Simulation summary

DFT-PBEsol run on tetragonal YNpSb2 (P4/mmm, tetragonal) finished: bulk modulus = 66 GPa
DFT-PBEsol run on trigonal Co2PtNi9 (P-3m1, trigonal) finished: bulk modulus = 236 GPa
DFT (r2SCAN) run on α-PbO2-type germanium dioxide (Pbcn, orthorhombic) finished: bulk modulus = 263 GPa [experiment: bulk modulus = 256 GPa (powder, diamond-anvil X-ray diffraction)]
rigid-ion Morse (force field) run on orthorhombic BaMgO2 (Pnma, orthorhombic) finished: bulk modulus = 80 GPa
MACE-MPA-0 (machine-learned potential) run on tetragonal K4Ca4As3P (I4mm, tetragonal) finished: bulk modulus = 24 GPa
MACE-MPA-0 (machine-learned potential) run on Nb8NiPt3 (C2/m) finished: bulk modulus = 192 GPa
DFT-PBEsol run on CdHgZn2S4 (I-4) finished: bulk modulus = 69 GPa
r²SCAN+D3(BJ) run on monoclinic ordered Bi2Te0.5Se2.5 (Cm, monoclinic) finished: bulk modulus = 31 GPa
PET-MAD-S 1.6 (machine-learned potential) run on tetragonal SrCaCr2O8 (I-4m2, tetragonal) finished: bulk modulus = 71 GPa
DFT (r2SCAN) run on monoclinic BaSrGe4Sb4 (P2/m, monoclinic) finished: bulk modulus = 39 GPa
MACE-MPA-0+D3(BJ) (machine-learned potential) run on rhombohedral BaTa2As2O11 (R-3m, rhombohedral) finished: bulk modulus = 78 GPa
DFT-PBEsol run on monoclinic Ta2Nb3Te4 (Cm, monoclinic) finished: bulk modulus = 103 GPa
PET-OMat-S (machine-learned potential) run on tetragonal MnFe2ZnN (P4/mmm, tetragonal) finished: bulk modulus = 97 GPa
PET-OMat-S (machine-learned potential) run on MgHg2Zn2Te5 (I-4m2) finished: bulk modulus = 36 GPa
MACE-MPA-0 (machine-learned potential) run on tetragonal CoGa2 (I4/mmm, tetragonal) finished: bulk modulus = 98 GPa
SevenNet-l3i5 (machine-learned potential) run on rhombohedral Ga4Al2N3As2P (R3, rhombohedral) finished: bulk modulus = 74 GPa
SevenNet-0 (machine-learned potential) run on tetragonal PtRhNiAl3 (I4/mmm, tetragonal) finished: bulk modulus = 112 GPa
PET-OMat-S (machine-learned potential) run on tetragonal ordered RbCl0.8I0.2 (I4/mmm, tetragonal) finished: bulk modulus = 12 GPa
MACE-MPA-0 (machine-learned potential) run on orthorhombic BaSrCu6O8 (Immm, orthorhombic) finished: bulk modulus = 74 GPa
DFT-PBEsol run on tetragonal LaYMg4Cd2 (P4/mmm, tetragonal) finished: bulk modulus = 47 GPa
DFT (LDA) run on monoclinic HgIn2PbBr4 (C2/m, monoclinic) (remark: doubtful: it relaxed to a cell whose proportions differ from the given one's by over 8%) finished: bulk modulus = 30 GPa
DFT-PBEsol run on Al3B2P4As (Cm) finished: bulk modulus = 103 GPa
PET-OMat-S (machine-learned potential) run on tetragonal CoPtNi2Al2 (P4mm, tetragonal) finished: bulk modulus = 172 GPa
DFT-PBEsol run on orthorhombic Ti4CdCu (Pmmn, orthorhombic) finished: bulk modulus = 122 GPa
EAM (force field) run on orthorhombic FePt3Ni4 (Immm, orthorhombic) finished: bulk modulus = 202 GPa
SevenNet-l3i5 (machine-learned potential) run on monoclinic YLuTa2O8 (C2, monoclinic) finished: bulk modulus = 151 GPa
DFT-PBEsol run on hexagonal Ca2Mg6Y (P6/mmm, hexagonal) finished: bulk modulus = 31 GPa
SevenNet-l3i5 (machine-learned potential) run on orthorhombic MnFe2Ni9 (Cmmm, orthorhombic) finished: bulk modulus = 178 GPa
DFT-PBEsol run on TaNb2Si2 (P4/mbm) finished: bulk modulus = 213 GPa
hybrid DFT (HSE06) run on tetragonal MgLa2Zn4Si3 (P-4m2, tetragonal) finished: bulk modulus = 78 GPa
DFT-PBEsol run on trigonal CsLiTeBr6 (P312, trigonal) finished: bulk modulus = 11 GPa
PET-OMAD-S (machine-learned potential) run on tetragonal Zr6MoRh (I4/mmm, tetragonal) finished: bulk modulus = 103 GPa